Simulation summary

[DFT (r2SCAN)] VN in P-6m2, on the lattice of NbN: lowest zone-centre optic mode frequency (negative when imaginary) = 133.7 cm-1
[DFT (PBE)] η-AuSn4 in No. 68, biaxially strained by -1.2% in the (100) plane: atomic volume = 26.0 Å3/atom; vs measured: unstrained AuSn4 (Aea2): volume = 24.84 Å³/atom (diffraction)
[PET-OMAD-S (machine-learned potential)] ordered Sn0.5Si4.5C in No. 143: atomic volume = 17.0 Å3/atom
[SevenNet-0+D3(BJ) (machine-learned potential)] LaSi2TaO8 in I-4m2: bulk modulus B = 191 GPa
[DFT (PBE)] Ga4AlNSb4 in No. 8: atomic volume = 25.5 Å3/atom
[GW (G0W0 from PBE)] ordered AlP0.5As0.5 in No. 160, under uniaxial strain of +3% in the [0001] direction, other dimensions fixed: theoretical E_gap = 1.97 eV
[DFT (PBE)] MnFe2 in No. 164: unit-cell parameter a = 4.013 angstrom, c-axis lattice parameter = 2.430 angstrom, calculated density = 8.165 g/cm3, average nearest-neighbor distance = 2.430 angstrom, shortest center-to-vertex distance in the Mn coordination polyhedron = 2.430 angstrom, longest Mn bond length in the first coordination shell = 2.456 angstrom
[DFT (PBE)] ordered Ta0.25Nb0.75P in No. 1, ordered, space group P1, 50% unlike pairs: heat of formation = -1.02 eV per atom
[SCAN] GaAl3N4 in Cm: harmonic mean of the directional hole effective masses = 0.750 m_e
[DFT (r2SCAN)] RbVCl3 in No. 194, biaxially strained by +2.25% in the (0001) plane (remark: without LO-TO splitting): maximum zone-center phonon frequency (no LO-TO splitting) = 332 cm-1
[PW91] ZnSnO3 in R3c, -3.6% biaxial strain in the (0001) plane: theoretical E_gap = 1.18 eV; vs measured: unstrained ZnSnO3 (R3c): band gap = 3.4 eV
[DFT (PBEsol)] NiLi in No. 221: atomic volume = 10.7 Å3/atom